Computed values

According to r2SCAN meta-GGA, NbLi3O4 in I4/mmm, tetragonal (pressurized to 6 GPa) has a lattice constant a of 4.070 Å, a lattice constant c of 8.166 Å, a density of 4.363 g/cm³, a mean distance to the nearest neighbour of 1.988 Å, a shortest distance from O to its first shell of neighbours of 1.907 Å and a longest distance from O to its first shell of neighbours of 2.177 Å.

At the HSE06 hybrid DFT level, CdSbP in C2, monoclinic shows a lattice constant a of 4.771 Å, a lattice constant b of 11.59 Å, a lattice constant c of 6.266 Å, a density of 5.451 g/cm³, a mean distance to the nearest neighbour of 2.464 Å and a β of the conventional cell of 111.1 °.

According to r2SCAN meta-GGA, KNS3 in R3m has a lattice constant a of 6.611 Å, a lattice constant c of 9.596 Å, a density of 2.048 g/cm³, a mean distance to the nearest neighbour of 1.985 Å and a mean distance from K to its 16 nearest neighbours of 3.558 Å.

According to r2SCAN meta-GGA, Cu2SnTe3 in Imm2 (at 4.5 GPa) has a lattice constant a of 4.258 Å, a lattice constant b of 12.68 Å, a lattice constant c of 5.930 Å, a density of 6.522 g/cm³, a mean distance to the nearest neighbour of 2.544 Å and a shortest distance from Te to its first shell of neighbours of 2.504 Å. When Cu2SnTe3 (Imm2) is measured, a = 4.274, b = 12.833 Å (powder XRD, on the paper's own axes). When Cu2SnTe3 (tetragonal) at ambient pressure is measured, the density is 6.21 g/cm³.

According to DFT (PBEsol), B2PSb in P-4m2 has a lattice constant a of 3.426 Å, a lattice constant c of 4.906 Å, a density of 5.026 g/cm³, a mean distance to the nearest neighbour of 2.063 Å, a shortest distance from Sb to its first shell of neighbours of 2.208 Å and a longest distance from Sb to its first shell of neighbours of 2.208 Å.

According to r²SCAN+rVV10, W4SeTe7 in Cm (+0.8% uniaxial strain along [001]) has a lattice constant a of 28.87 Å, a lattice constant b of 3.503 Å, a lattice constant c of 6.123 Å, a density of 9.371 g/cm³, a mean distance to the nearest neighbour of 2.677 Å and a shortest distance from Te to its first shell of neighbours of 2.716 Å.

According to r2SCAN meta-GGA, IrNaCs2Cl6 in Fm-3m, cubic has a lattice constant a of 10.31 Å, a density of 4.200 g/cm³, a mean distance to the nearest neighbour of 2.668 Å, a shortest distance from Cs to its first shell of neighbours of 3.652 Å and a longest distance from Cs to its first shell of neighbours of 3.652 Å.

At the r²SCAN+D3(BJ) level, TiZr3Se2Te6 in P2/m, monoclinic (under biaxial strain of +1% in the (001) plane) shows a lattice constant a of 9.515 Å, a lattice constant b of 3.922 Å, a lattice constant c of 9.428 Å, a density of 5.877 g/cm³, a mean distance to the nearest neighbour of 2.764 Å and a shortest distance from Se to its first shell of neighbours of 2.682 Å.

At the r2SCAN meta-GGA level, Rh2Y2Mg in Immm, orthorhombic (pressurized to 3 GPa) shows a lattice constant a of 4.176 Å, a lattice constant b of 5.904 Å, a lattice constant c of 8.198 Å, a density of 6.703 g/cm³, a mean distance to the nearest neighbour of 2.741 Å and a shortest distance from Rh to its first shell of neighbours of 2.626 Å.

At the r2SCAN meta-GGA level, LaLuO3 in Pnma shows a lattice constant a of 6.009 Å, a lattice constant b of 8.372 Å, a lattice constant c of 5.818 Å, a density of 8.213 g/cm³, a mean distance to the nearest neighbour of 2.238 Å and a shortest distance from Lu to its first shell of neighbours of 2.198 Å.

According to HSE06 hybrid DFT, PbAlO3 in P-31m, trigonal (uniaxially strained by +1% along [11-20]) has a lattice constant a of 5.043 Å, a lattice constant c of 6.664 Å, a density of 6.344 g/cm³, a mean distance to the nearest neighbour of 1.931 Å, a shortest distance from Pb to its first shell of neighbours of 2.067 Å and a longest distance from Pb to its first shell of neighbours of 2.069 Å.

At the r2SCAN meta-GGA level, AgTlO2 in C2/m shows a lattice constant a of 5.935 Å, a lattice constant b of 3.427 Å, a lattice constant c of 6.699 Å, a density of 8.782 g/cm³, a mean distance to the nearest neighbour of 2.123 Å and a mean distance from Tl to its 6 nearest neighbours of 2.278 Å.